{"compound": "cuprite (Cu₂O)", "system": "under biaxial strain of +0.75% in the (001) plane", "method": "BLYP", "calculated min. direct gap [eV]": 0.468, "observed": "unstrained Cu2O (cuprite, Pn-3m): band gap = 2.1 eV"}
{"compound": "AlGaB₂N₄", "space_group": "Pmm2", "method": "PBE+D3(BJ)", "calculated min. direct gap [eV]": 2.817}
{"compound": "H2CdSnO4", "space_group": "Pm", "system": "on the lattice of H2CdGeO4", "method": "DFT (PBEsol)", "calculated min. direct gap [eV]": 1.624}
{"compound": "WLiCsO₄", "space_group": "F-43m", "method": "GW (G0W0 from PBE)", "calculated min. direct gap [eV]": 6.422}
{"compound": "anatase TiO2", "space_group": "I41/amd", "system": "+3% shear strain between [100] and [001]", "method": "PBE0", "calculated min. direct gap [eV]": 4.731, "observed": "unstrained TiO2 (anatase, I41/amd): smallest direct gap = 3.98 eV (experiment quoted from earlier work)"}
{"compound": "AlNbO4", "space_group": "P21/c", "system": "at 6 GPa", "method": "DFT (PBEsol)", "calculated min. direct gap [eV]": 2.271}
{"compound": "TiSrO₃", "space_group": "P4mm", "method": "hybrid DFT (HSE06)", "calculated min. direct gap [eV]": 3.676, "observed": "TiSrO3 (cubic perovskite, Pm-3m): smallest direct gap = 3.75 eV"}
{"compound": "TaYN₂F₂", "space_group": "P-4m2", "method": "HSE06@PBE", "calculated min. direct gap [eV]": 3.400}
{"compound": "Ti₂LaKO₆", "space_group": "I-42m", "method": "GW (G0W0 from PBEsol)", "calculated min. direct gap [eV]": 3.497}
{"compound": "rock-salt CaS", "method": "HSE06@PBE", "calculated min. direct gap [eV]": 4.491, "observed": "smallest direct gap = 5.3 eV"}
{"compound": "Al₄PAs₃", "space_group": "Amm2", "system": "constrained to the Ga₄PAs₃ lattice", "method": "HSEsol", "calculated min. direct gap [eV]": 2.065}
{"compound": "Sn₃BaO₄", "space_group": "Cm", "system": "constrained to the PbSn₃O₄ lattice", "method": "HSE06@PBE", "calculated min. direct gap [eV]": 1.560}
{"compound": "In5GaS6", "system": "sheet, on the lattice of In5GaSe6", "method": "HSE06@PBE", "calculated min. direct gap [eV]": 2.116}
{"compound": "ZrSiC₂", "space_group": "R3m", "method": "PBE0", "calculated min. direct gap [eV]": 2.448}
{"compound": "rutile HfO₂", "system": "under biaxial strain of +3.6% in the (001) plane", "method": "HSE06@PBE", "calculated min. direct gap [eV]": 5.547, "observed": "unstrained HfO2 (monoclinic, P21/c): smallest direct gap = 5.61 eV (powder, 300 K, diffuse reflectance)"}
{"compound": "AlGa₃N₄", "space_group": "Cm", "method": "PBE0@PBE", "calculated min. direct gap [eV]": 3.954, "observed": "AlGa3N4 (alloy, P63mc): band gap = 3.95 eV (film, 106 nm, 300 K, spectroscopic ellipsometry)"}